| compound | symmetry | system | method | ionization energy [eV] | measured |
|---|---|---|---|---|---|
| Sr₂ZrTiO₆ | I4/m | (100)-oriented surface, 11.4 Å slab | DFT-LDA | 6.40 | - |
| ScCl3 | - | sheet | r²SCAN | 8.57 | - |
| cubic indium nitride | - | (110)-oriented surface, 10.6 Å slab | GGA-PBE | 5.14 | - |
| alpha-lead dioxide | Pbcn | (100)-oriented surface, 10.1 Å slab | r²SCAN | 8.05 | - |
| monoclinic arsenic telluride | - | (100)-oriented surface, 20.9 Å slab | GGA-PBE | 4.80 | - |
| cuprite (cuprous oxide) | - | (111)-oriented surface, 9.8 Å slab | HSE03 | 5.54 | ionisation energy 5.78 eV ((111) face, 90 K, 6 eV laser photoemission) |
| Al3PAs2 | Cc | (010) surface, 17.9 Å film | revPBE | 5.35 | - |
| 1T-HfSe2 | P-3m1 | sheet, 4 layers | HSE06@PBE | 5.88 | - |
| BiSb₇Te₁₂ | R3m | atomically thin sheet, 2L | HSE03 | 4.76 | - |
| α-cristobalite silica | - | (001)-oriented surface, 7.0 Å slab | rev-vdW-DF2 | 8.26 | SiO2 (amorphous): ionisation energy 9.4 eV |
| InI | Cmcm | sheet, 2 layers | rev-vdW-DF2 | 4.96 | - |
| skippenite (Bi₂Se₂Te) | - | atomically thin sheet, 3L | r2SCAN+D3(BJ) | 5.79 | - |